Simulation summary

When In5GaAl2N2P6 in Cm (uniaxial strain ε = +2% along [001]) is calculated with vdW-DF2, the calculated band gap is 0.00 eV.

We ran M06 on Y2S2Te in I4/mmm and found that its calculated band gap is 1.80 eV.

We ran DFT (LDA) on NbSnAs in P4/nmm (on the lattice of NbGeAs) and found that its calculated band gap is 0.00 eV.

When L12 FePd3 in Pm-3m (uniaxially strained by -2.4% along [110], zero transverse strain) is calculated with DFT-r2SCAN, the calculated band gap is 0.00 eV. Measurements on unstrained FePd3 (Pm-3m) find a band gap of 0 eV (a metal, no gap).

When Mo2TaSe2Te4 in P3m1 (in the unit cell of Mo2VSe2Te4) is calculated with DFT (LDA), the calculated band gap is 0.00 eV.

We ran DFT-HSE06 on Cd4Pb3S6Se in R3m and found that its calculated band gap is 1.32 eV.

We ran r²SCAN+rVV10 on C12H12Br2Cl2AuN2 in P-1 (uniaxial strain ε = +1.2% along [100]) and found that its calculated band gap is 0.00 eV.

When BaCaMnO4 in I4mm (in the unit cell of BaSrMnO4) is calculated with HISS, the calculated band gap is 2.68 eV.

When TaZnAl2 in I4/mmm is calculated with DFT-HSE06, the calculated band gap is 0.00 eV.

We ran HSE06+D3(BJ) on montroydite (mercury oxide) (uniaxial strain ε = -1.6% along [010]) and found that its calculated band gap is 2.14 eV. When unstrained HgO (Pnma) is measured, the band gap is 1.9 eV (powder).

We ran HISS on In6AlPSb6 in Imm2 and found that its calculated band gap is 0.56 eV.

We ran HSE06+D3 on C16H11ISe in P1 and found that its calculated band gap is 1.90 eV.

We ran DFT-HSE06 on double perovskite LiLa2TaO6 (sheared by +2.4% between the [100] and [010] axes) and found that its calculated band gap is 5.64 eV.

We ran HISS on In3P2Sb in I4/mmm and found that its calculated band gap is 0.00 eV.

When Sc2CoCrO6 in R-3 is calculated with DFT-HSE06, the calculated band gap is 3.64 eV.

We ran B1WC on CO2 in Pa-3 and found that its calculated band gap is 8.51 eV.

When HfCo2P2 in P-3m1 is calculated with DFT-HSE06, the calculated band gap is 0.00 eV.

We ran PBEsol+DMFT on Fe3Cu in Pmm2 and found that its calculated band gap is 0.00 eV.

We ran DFT-PBEsol on LiScSn2O6 in R3 and found that its calculated band gap is 2.64 eV.

When V5Mo4 in P-3m1 (on the lattice of Nb5Mo4) is calculated with DFT (LDA), the calculated band gap is 0.00 eV.

We ran optB86b-vdW on InGeSb in Cm and found that its calculated band gap is 0.00 eV.

When ytterbium(II) selenide in Pm-3m is calculated with MS0 (remark: 4f levels left out), the calculated band gap is 0.77 eV. When YbSe (Fm-3m) is measured, the band gap is 1.35 eV (lower end of a quoted experimental range).

We ran HISS on LaMnSbO6 in P312 (pressure: 9 GPa) and found that its calculated band gap is 5.05 eV.

When ordered GaP0.4As0.6 in I-4m2 is calculated with B3PW91, the calculated band gap is 2.04 eV. Measurements on GaP0.4As0.6 (alloy, F-43m) find a band gap of 1.91 eV (300 K).